DFT-r2SCAN gives orthorhombic Sc₃As₂S [Immm, orthorhombic] (remark: doubtful: the average over energy may be far from the value at the Fermi level itself, and can even change the other way) an electronic DOS in a window of about ±0.2 eV centered on the Fermi energy of 0.293 states/eV per atom.

DFT-PBEsol gives rhombohedral In₃BPSb₃ [R3m, rhombohedral] (lattice parameters set to In₃BAsSb₃ values) an electronic DOS in a window of about ±0.2 eV centered on the Fermi energy of 0.109 states/eV per atom.

HISS predicts that tetragonal Nb-Fe compound Nb₅Fe [P4/mmm, tetragonal] (+1.6% isotropic strain within the (001) plane) has an electronic DOS in a window of about ±0.2 eV centered on the Fermi energy of 0.758 states/eV per atom, a spin polarization around the Fermi energy of 9.02 %, a largest local magnetic moment (spin contribution) of 2.945 Bohr magnetons, an energy difference ΔE with respect to the unstrained lattice of 5.738 meV atom⁻¹ and a direction-averaged in-plane stress σip (positive for tension) of 3.103 GPa.

DFT-HSE06 predicts that tetragonal Ti-Cu compound Ti₃Cu₄ [I4/mmm, tetragonal] (uniaxial strain ∥ [001]: -1%) has an electronic DOS in a window of about ±0.2 eV centered on the Fermi energy of 0.303 states/eV per atom, a spin polarization around the Fermi energy of -5.05 %, a largest local magnetic moment (spin contribution) of 0.555 Bohr magnetons, an energy difference ΔE with respect to the unstrained lattice of 0.711 meV atom⁻¹ and a uniaxial stress σ (positive in tension) of -1.434 GPa. As measured, unstrained Ti3Cu4 (I4/mmm) has an ordered moment of 0.17 μB (single crystal, for Ti, 5 K, single-crystal neutron diffraction).

DFT-HSE06 gives trigonal vanadium tungsten gallium carbide V₃WGa₂C₂ [P3m1, trigonal] an electronic DOS in a window of about ±0.2 eV centered on the Fermi energy of 0.397 states/eV per atom.

DFT-PBEsol gives tetragonal InGa₂AsBi₂ [I4̄m2, tetragonal] (lattice parameters set to InGa₂AsSb₂ values) an electronic DOS in a window of about ±0.2 eV centered on the Fermi energy of 0.096 states/eV per atom.

DFT-HSE06 predicts that ReNb2S2Se4 [P3m1] has an electronic DOS in a window of about ±0.2 eV centered on the Fermi energy of 0.360 states/eV per atom, a spin polarization around the Fermi energy of 9.03 % and a largest local magnetic moment (spin contribution) of 0.609 Bohr magnetons.

DFT-PBEsol gives orthorhombic W-Rh compound WRh [Pmma, orthorhombic] an electronic DOS in a window of about ±0.2 eV centered on the Fermi energy of 0.715 states/eV per atom, a Fermi-surface average of vF of 5.309 10⁵ m/s, a VRH shear modulus G of 163.8 GPa, an aggregate Young's modulus Y (VRH) of 419.9 GPa, a ν (Hill average) of 0.282 and a longitudinal wave velocity of the polycrystalline aggregate of 5.725 km/s.